Simulation summary

## WVO4 (P21/c), -0.8% biaxial strain in the (010) plane
GGA-PBE results
longest distance from W to its first shell of neighbours: 1.981 Å
strain normal to the (010) plane: 0.936 %

## alpha-magnesium, pressurized to 1 GPa
RPBE results
volume: 23 Å³/atom
experiment: Mg (P63/mmc) at ambient pressure: volume 23.79 Å³/atom (diffraction)

## MoWO5 (I4mm)
WC results
energy of formation: -2.0 eV/atom

## altaite (lead telluride), (001) plane strained biaxially by +1%
GGA-PBEsol results
remark: doubtful
mean electronic relative permittivity: 29.34
long-wavelength refractive index (mean over directions): 5.417
experiment: unstrained PbTe (Fm-3m): refractive index 5.7 (infrared); unstrained PbTe (NaCl type, Fm-3m): electronic permittivity 32.8 (300 K)

## MoGeSi (I4mm), (001) plane strained biaxially by +2.4%
SCAN results
remark: doubtful
density of states within about 0.2 eV of the Fermi level: 0.069 states/eV per atom

## NbMo7 (C2/m)
GGA-PBEsol results
density of states within about 0.2 eV of the Fermi level: 0.566 states/eV per atom

## InGaN2 (P3m1), -3% uniaxial strain along [11-20]
GGA-PBEsol results
theoretical band gap: 0.2 eV
experiment: In0.5Ga0.5N (alloy, wurtzite, P63mc): band gap 1.75 eV (film, 295 K, optical absorption)

## ordered Sc0.5Al0.5N (R-3m)
GW (G0W0@PBEsol) results
theoretical band gap: 2.0 eV

## silver thioarsenite (Ag3AsS3) (R3c)
DFT-LDA results
hole mass (harmonic mean over directions): 0.470 m_e

## Co4Pd3Ni (Amm2)
PET-OMat-S (machine-learned potential) results
bulk modulus: 175 GPa

## ordered Cd0.625Hg0.375Te (Pm), Pm-ordered, unlike-pair fraction 50%
r²SCAN results
energy of formation: -0.4 eV/atom

## 1T-hafnium diselenide (P-3m1), (0001) plane strained biaxially by +0.75%
SevenNet-0+D3(BJ) (machine-learned potential) results
remark: without LO-TO splitting
top optical phonon: 201 cm-1

## molybdenum diselenide (MoSe2), freestanding sheet
revPBE results
electron affinity: 3.9 eV

## ordered InSe0.75S0.25, freestanding sheet, biaxially strained in plane by +0.8%
r²SCAN results
remark: doubtful
ionization energy: 6.2 eV

## Sn4Si4Te9S3 (P1), with the lattice vectors of Sn4Ge4Te9S3
optB88-vdW results
theoretical band gap: 0.8 eV

## hexagonal indium nitride, (0001) plane strained biaxially by +2.4%
GGA-PBEsol results
remark: without LO-TO splitting
top optical phonon: 532 cm-1
experiment: InN (F-43m): highest zone-centre phonon 457 cm⁻¹ (film, Raman scattering)